Task: estimate the DFT-LDA result for ordered In₀.₇₅Ga₀.₂₅Se [P3m1] (uniaxial strain ε = +0.5% along [0001]) (remark: doubtful: the gap is so narrow that the bands may be inverted).
Answer: average electron effective mass 0.06 m₀

Task: estimate the PBE+D3(BJ) result for InGaSSe [P3m1] (-1.5% biaxial strain in the (0001) plane).
Answer: average electron effective mass 0.13 m₀

Q: What does GGA-PBE give for InGa₂BN₄ [Pm]?
A: The average electron effective mass is 0.19 m₀.

Q: What does GGA-PBEsol give for ordered AlAs₀.₅Sb₀.₅ [P4̄m2] (uniaxial strain ε = -3% along [100])?
A: The average electron effective mass is 0.14 m₀.

Task: estimate the GGA-PBE result for ordered Hf₀.₅Zr₀.₂₅Ti₀.₂₅O₂ [P4̄2m] (ε_biax = -3% in the (001) plane).
Answer: average electron effective mass 2.29 m₀

Q: What does GGA-PBEsol give for ZrSn3S8 [R-3m]?
A: The average electron effective mass is 0.43 m₀.

Task: estimate the r²SCAN result for Sc₄YN₅ [R3̄m].
Answer: average electron effective mass 0.22 m₀

Q: What does r²SCAN+rVV10 give for PtSn₃S₇Se [P3m1]?
A: The average electron effective mass is 0.49 m₀.

Q: What does r²SCAN give for ordered Sr₀.₅Ca₀.₅O [P4/mmm] (remark: doubtful)?
A: The average electron effective mass is 0.55 m₀.

Q: What does PBE+D4 give for AgHF₂ [R3̄m]?
A: The average electron effective mass is 0.57 m₀.

Task: estimate the GGA-PBEsol result for Li4TaBiNb2O12 [R3].
Answer: average electron effective mass 2.33 m₀

Q: What does mBJ give for K₂S [Pnma]?
A: The average electron effective mass is 0.46 m₀.

Task: estimate the GGA-PBE result for ordered Cd₀.₂₅Zn₀.₇₅S₀.₆₂₅Se₀.₃₇₅ [P3m1] (ε_biax = +1.5% in the (112̄0) plane).
Answer: average electron effective mass 0.12 m₀

Task: estimate the PBE+D4 result for alpha-MgH₂ [P4₂/mnm] (under 16 GPa pressure).
Answer: average electron effective mass 0.65 m₀

Measurements on unstrained KTaO3 (perovskite, Pm-3m) find an electron mass of 0.8 m_e (density-of-states, Seebeck coefficient).
Q: What does r²SCAN give for KTaO3 [Pm-3m] (+0.8% biaxial strain in the (111) plane) (remark: doubtful: the result may have an error that comes from the set-up or the analysis)?
A: The average electron effective mass is 0.42 m₀.

Q: What does r²SCAN give for Ga3AlPAs3 [Cm] (+1.6% biaxial strain in the (010) plane)?
A: The average electron effective mass is 0.09 m₀.

Task: estimate the GGA-PBEsol result for AuAlSSe [Cc].
Answer: average electron effective mass 0.36 m₀

In experiments on unstrained TiO2 (anatase, I41/amd), the electron mass is 1 m_e (single crystal).
Q: What does vdW-DF-cx give for TiO₂(B) (uniaxial strain ε = -0.75% along [010])?
A: The average electron effective mass is 1.94 m₀.

Q: What does revTPSS give for CsRbPtI₆ [F4̄3m] (ε_biax = -2.4% in the (111) plane)?
A: The average electron effective mass is 0.35 m₀.

As measured, Tl3SbS3 (R3m) has an electron mass of 0.12 m_e (10 K, from exciton line shapes in wavelength-modulated reflection).
Task: estimate the DFT-LDA result for Tl3SbS3 [R3m].
Answer: average electron effective mass 0.35 m₀

Q: What does r²SCAN+D3(BJ) give for H₂SeO₄ [P2₁2₁2₁] (+1% uniaxial deformation along [010], cell otherwise fixed)?
A: The average electron effective mass is 0.62 m₀.

Q: What does PW91 give for LaScBr₄Cl₂ [Pm] (uniaxial strain ε = +0.75% along [001])?
A: The average electron effective mass is 1.89 m₀.

Q: What does GGA-PBE give for GeSnO₃ [Amm2]?
A: The average electron effective mass is 0.36 m₀.

Q: What does r²SCAN+D3(BJ) give for PbSiP₂ [P3m1]?
A: The average electron effective mass is 0.32 m₀.

Task: estimate the GGA-PBE result for ordered SrTi₀.₅Hf₀.₅O₃ [P4/mmm] (remark: doubtful).
Answer: average electron effective mass 0.69 m₀

Task: estimate the optB86b-vdW result for ZrPtS₂Se₂ [Pm] (remark: doubtful).
Answer: average electron effective mass 0.54 m₀

Q: What does GLLB-SC give for PbZnSSe [Pmm2]?
A: The average electron effective mass is 0.34 m₀.

In the lab, CuI (F-43m) shows an electron mass of 0.33 m_e (from emission band temperature shift, exciton-electron collision emission).
Task: estimate the GGA-PBEsol result for γ-CuI [F-43m].
Answer: average electron effective mass 0.14 m₀

Q: What does GGA-PBEsol give for InGa3P4 [P3m1] (on the lattice of InGa3As4)?
A: The average electron effective mass is 0.04 m₀.

Task: estimate the DFT-LDA result for InGa2Al2P5 [Imm2] (-3.6% biaxial strain in the (010) plane).
Answer: average electron effective mass 0.37 m₀

Task: estimate the GGA-PBE result for Pb₂HfSnO₆ [R3m].
Answer: average electron effective mass 0.36 m₀

Task: estimate the r²SCAN result for Y₂Zr₂O₇ [Fd3̄m].
Answer: average electron effective mass 0.75 m₀